First-principles data

With r²SCAN-D4//ωB97X-D3(BJ), we obtain for the gas-phase dissociative electron attachment e⁻ + SiCpF → SiF⁻ + Cp (remark: not checked against measurements) a 0 K thermochemical limit for the reaction of 2.17 eV.
Calculations on the reaction Al(CH3CH(CH2)CH3)2(CH3CH(CH3)O)* → Al(CH3CH(CH2)CH3)(CH3CH(CH3)O)* + CH3CH(CH2)CH3* on Al-terminated γ-TiAl(110) with rev-vdW-DF2 (remark: this method missed its lab check) yield an activation energy (E_a) relative to the adsorbed reactant state of 0.09 eV and an E_TS − E(gas-phase reactant) of -1.97 eV.
Experiment gives Pt3Zn (Pm-3m) a = 3.893 Å (diffraction). With RPBE, we obtain for L12 Pt3Zn (space group Pm-3m) an a of 3.955 Å.
With ωB97M-V//ωB97X-D3(BJ), we obtain for the gas-phase dissociative electron attachment e⁻ + Si(NMe2)3(NEtMe) → Si(NMe2)2(NEtMe)⁻ + NMe2 (remark: not checked against measurements) a 0 K thermochemical limit for the reaction of 3.18 eV.
With rev-vdW-DF2, we obtain for the reaction Ti(N(CH3)2)2Cl2* → Ti(N(CH3)2)Cl2* + N(CH3)2* on Al-terminated Al3Ti(110) (remark: this method missed its lab check) an activation energy (E_a) relative to the adsorbed reactant state of 0.66 eV and an E_TS − E(gas-phase reactant) of -1.52 eV.
With rev-vdW-DF2 with HSE06 band edges, we obtain for cadmium-site zirconium (Zr_{Cd}) in zinc blende cadmium sulfide (space group F-43m) (each chemical potential set to the energy per atom of the pure element) (remark: not checked against measurements) an E_form (E_F at midgap) of -2.04 eV and a lowest-formation-energy charge state at midgap of 2 e.
With r2SCAN, we obtain for an O atom (bonded to 1 In and 2 Ga; 3.14 Å from the defect) at interstitial H (charge -1; as a hydroxyl; nearest metals Ga at 2.3 Å, Zn at 2.5 Å, Zn at 2.5 Å, Zn at 2.5 Å and Ga at 2.6 Å) in amorphous indium gallium zinc oxide with an atomic ratio of In:Ga:Zn = 4:2:3 (remark: not checked against measurements; a learned potential made the glass; it may ionize in a larger cell; metals trap two of the electrons, and in HSE06 such forms are almost never as stable as charge +1; without the cell's charged background, about 0.2 eV higher per unit of positive charge; with the core hole its sign may differ) an initial-state O 1s core-level binding energy shift relative to the O average in the defect-free film of 0.05 eV and an initial-state contribution to the O 1s binding energy shift, referenced to the same atom with no defect present of -0.05 eV.
Calculations on the band of the Si-O stretch of OH bonded to Si (the higher in wavenumber of 2 such; one mode per cell) on α-quartz SiO2(0001) with 9.7 geminal silanols per nm² (1.4 nm² cell) with r²SCAN+rVV10 (remark: such values missed their lab check in r2SCAN+rVV10) yield a harmonic frequency ω of 949 cm-1 and a harmonic band position after H → D exchange of 946 cm-1.
Calculations on fcc Rh Σ5 (310)[001] symmetric tilt grain boundary with Si segregant (GB solute coverage = 1.09 atoms nm⁻²) with PBEsol (remark: the same calculation in r2SCAN missed its lab check) yield a solute segregation energy from its most stable site in bulk Rh to the most favourable segregation site (negative for exothermic segregation) of -0.70 eV.
Calculations on oxygen at the coincidence-lattice interface between the (111) face of Cu and the (0001) face of Ti (interfacial solute density of one atom per 0.66 nm², 4:3 surface cells in coincidence at 30°, titanium layer strained by -0.6% and -0.6%) with RPBE (remark: not checked against measurements; an idealized interface, with no sites tried inside the Ti) yield a ΔE_seg for the lowest-energy segregation site, bulk Cu interstitial reference (negative = attractive) of -4.52 eV.
Calculations on the reaction [C6H5N]H* + Mo(NMe2)4 → [C6H5N]Mo(NMe2)3* + HNMe2 (Mo(NMe2)4 = tetrakis(dimethylamido)molybdenum) at a full inhibitor layer of aniline (bound by aniline → C6H6N* + ½ H2; 4.5 per nm²), less one molecule per cell, on bare TiN(100) (1.78 nm² cell) with r²SCAN+rVV10 (remark: not checked against measurements) yield a saddle-point energy relative to the isolated reactants of 1.22 eV, an activation barrier relative to the adsorbed state of 1.99 eV, a reaction energy with the products still adsorbed, referenced to the separated reactants of 0.72 eV and a ΔE_r for non-interacting reactants going to non-interacting products of 0.45 eV.
Calculations on a Si vacancy defect near the (001) Si/Si4O5N2 interface (depth 8.9 Å in Si (interface 2), site coordinated by 4 Si) with r2SCAN (remark: one site in one model; shallow levels aren't counted; a nearby site is lower; a lower state of another sort isn't counted; a broken-symmetry spin state) yield an energetically favored charge state with E_F at the VBM of silicon of 0.00 e and a defect charge state with the Fermi level at the Si conduction band edge of -1 e.
Calculations on W on Sc's site in L12 Al3Sc (space group Pm-3m) with RPBE (remark: not checked against measurements) yield a diagonal component of the isotropic elastic dipole tensor, P_11 = P_22 = P_33 (positive for lattice expansion) of -5.5 eV.
Calculations on an O atom (bonded to 1 In and 3 Zn; 2.99 Å from the defect) at an O vacancy holding one H (charge -1; as H on metal; the missing O was bonded to 1 In, 1 Ga and 2 Zn; nearest metals Zn at 2.0 Å, In at 2.1 Å, Zn at 2.3 Å, Ga at 2.4 Å and Zn at 2.9 Å) in amorphous In-Ga-Zn oxide (In:Ga:Zn = 5:1:6) with HSE06 on r²SCAN geometries (remark: such values missed their lab check; a learned potential made the glass; it may ionize in a larger cell; metals trap two of the electrons, and in HSE06 such forms are almost never as stable as charge +1) yield a NQCC C_Q for ¹⁷O of 4.09 MHz.
With HSE06-D3(BJ)//r²SCAN+rVV10 with a CCSD(T) cluster correction, we obtain for the etch step (*Si)(*SiH)2SiH + CF3(g) → (*Si)(*SiH)2Si• + CHF3(g) (CF3• taking H) on Si(110), with one H on each top Si atom (1.25 nm² cell) (remark: not checked against measurements) a binding energy of the reactant to the surface (negative if bound) of -0.14 eV, a ΣE(isolated products) − ΣE(isolated reactants) of -1.30 eV, an energy change on forming the adsorbed products from the separated reactants of -1.44 eV and a desorption energy of the gas-phase product of 0.14 eV.
With rev-vdW-DF2//r²SCAN+rVV10, we obtain for initially bare β-Si3N4(10-10), after adsorbing 3.0 Cl per nm² (1.32 nm² cell) (remark: a rebuilt layer, which a real surface needn't reach) a surface-modification-induced change in vacuum level relative to the electrostatic potential at the slab center of -0.08 eV.